Computed values

Q: What does PBEsol give for a MnTiO3(001) slab (Pnma) (10.2 Å film) (remark: not the ground state)?
A: The magnetic moment is 1.00 μB/atom.

Q: What does HSE06 give for a FeCoPt4Ni2(100) slab (I4/mmm) (9.5 Å film) (remark: doubtful: the cells may be in different spin or electronic states, so their differences needn't come from the stated change)?
A: The magnetic moment is 1.19 μB/atom.

Task: estimate the HSE06 result for GdCr2Si2 (I4/mmm).
Answer: magnetic moment 2.70 μB/atom

Measurements on CoNi3 (alloy, Fm-3m) find a saturation moment per atom of 0.9625 μB (magnetic induction).
Task: estimate the optPBE-vdW result for CoNi3 (P4/mmm).
Answer: magnetic moment 0.87 μB/atom

Task: estimate the LDA (VWN) result for an AuCu3-type UPb3(111) slab (Pm-3m) (10.9 Å film) (remark: not the ground state).
Answer: magnetic moment 0.66 μB/atom

Task: estimate the rev-vdW-DF2 result for MnFe2Al3 (P4/mmm).
Answer: magnetic moment 0.51 μB/atom

Task: estimate the r2SCAN result for FePdNi3 (P-1).
Answer: magnetic moment 1.12 μB/atom

Task: estimate the PBEsol result for a BaVSn2F8(010) slab (P-1) (16.5 Å film).
Answer: magnetic moment 0.25 μB/atom

Task: estimate the rVV10 result for CrCoTe2Br2 (P-1).
Answer: magnetic moment 0.50 μB/atom

Q: What does PBEsol give for a Mg2Sc2Co(001) slab (I4/mmm) (10.0 Å film)?
A: The magnetic moment is 0.09 μB/atom.

Task: estimate the HSE06 result for an YTiF6(001) slab (Fm-3m) (12.4 Å film).
Answer: magnetic moment 0.12 μB/atom

Q: What does WC give for CrMoRu6Al4 (Amm2)?
A: The magnetic moment is 0.13 μB/atom.